According to DFT-HSE06, NaAlF4 (space group Cmcm) has a calculated energy gap of 9.23 eV.
At the DFT-PBEsol level, Sc$_3$PbC (scandium lead carbide) (space group Pm-3m, #221) shows a formation energy per atom of -0.75 eV per atom.
According to DFT-PBEsol, ZrReBe intermetallic (space group Pnma, #62) (wavelength: 450, thickness: 10) has a lowest principal plasma energy of 2.32 eV, a reflectivity at 450 nm of 58 %, a −ε$_1$/ε$_2$ at 450 nm of 0.18, a L* colour parameter of 82, a red–green coordinate a* of -1 and a CIELAB b* of 3.
At the DFT-PBE level, BaNiPbSn$_3$ intermetallic (space group Cmcm, #63) shows a theoretical density of 7.85 g/cm3, an energy above the convex hull of competing phases of 46 meV per atom, a cohesion energy of 3.54 eV per atom and a D(E$_F$) of 0.56 per eV per atom.
According to DFT-r2SCAN, ordered ZnSn$_{0.5}$Ge$_{0.5}$O$_3$ (space group R3, #146) has a theoretical density of 6.54 g/cm3, an energy above the convex hull of competing phases of 61 meV per atom and a cohesion energy of 4.44 eV per atom.
At the DFT-r2SCAN level, Cd5(BO3)3F (space group Cm) shows a theoretical density of 5.82 g/cm3, an energy above the convex hull of competing phases of 1 meV per atom and a cohesion energy of 4.77 eV per atom.
At the DFT-HSE06 level, Cs$_3$W$_2$Br$_9$ (cesium tungsten bromide) (space group P6$_3$/mmc, #194) shows a calculated minimum direct band gap of 1.81 eV.
At the HSE06, on the structure from r2SCAN level, beta-TeO$_2$ (space group Pbca, #61) shows an ion-clamped dielectric constant from the HSE06 hybrid functional of 4.31. In the lab, TeO2 (alpha, tetragonal paratellurite, P41212) shows an electronic permittivity of 5.38 (single crystal, along c, 300 K, FT-IR reflectance).